Calculated properties

Task: estimate the PBEsol result for orthorhombic PtNiSi2 (Pmn2_1, #31).
Answer: unit-cell edge length a 3.486 Å, lattice parameter b 5.345 Å, c-axis lattice parameter 5.773 Å, crystal density 9.570 g/cm³, average nearest-neighbor distance 2.345 Å and minimum distance between any two atoms 2.342 Å

Q: What does r2SCAN give for tetragonal CdAl2Te4 (I4_1/amd, #141)?
A: The unit-cell edge length a is 8.360 Å and the c-axis lattice parameter is 11.80 Å.

Task: estimate the PBEsol result for orthorhombic La2Co3 (Cmce, #64).
Answer: unit-cell edge length a 4.711 Å, lattice parameter b 10.12 Å, c-axis lattice parameter 7.583 Å, crystal density 8.348 g/cm³, average nearest-neighbor distance 2.579 Å and minimum distance between any two atoms 2.355 Å
As measured, it has a = 4.853, b = 10.35, c = 7.801 Å (on the paper's own axes).

Q: What does PBE give for a hafnium substitutional on titanium in rhombohedral ZrTiN2 (R-3m, #166) (1-in-7 replacement)?
A: The unit-cell edge length a is 3.153 Å, the c-axis lattice parameter is 15.41 Å, the ⟨dNN⟩ (dopant site, 6-fold coordination) is 2.205 Å and the change in average atomic volume is 1.572 %.

Q: What does PBE give for As substituting for S in MgPbSSe (R3m) (1 in 7)?
A: The unit-cell edge length a is 4.046 Å, the c-axis lattice parameter is 20.25 Å, the ⟨dNN⟩ (dopant site, 3-fold coordination) is 2.796 Å and the change in average atomic volume is 0.275 %.

Q: What does PBEsol give for rhombohedral InAlPAs (R3m, #160)?
A: The unit-cell edge length a is 4.080 Å, the c-axis lattice parameter is 40.05 Å, the crystal density is 4.274 g/cm³, the average nearest-neighbor distance is 2.452 Å and the minimum distance between any two atoms is 2.355 Å.

Q: What does PBEsol give for orthorhombic W3Mo (Cmmm, #65)?
A: The unit-cell edge length a is 3.149 Å, the lattice parameter b is 4.462 Å and the c-axis lattice parameter is 17.80 Å.

Task: estimate the r2SCAN result for a carbon substitutional on nitrogen (next to 2 In and 4 Sc) in tetragonal Sc3InN4 (I4/mmm, #139) (x_C = 25%).
Answer: unit-cell edge length a 4.551 Å, c-axis lattice parameter 9.351 Å, ⟨dNN⟩ (dopant site, 6-fold coordination) 2.308 Å and change in average atomic volume 2.666 %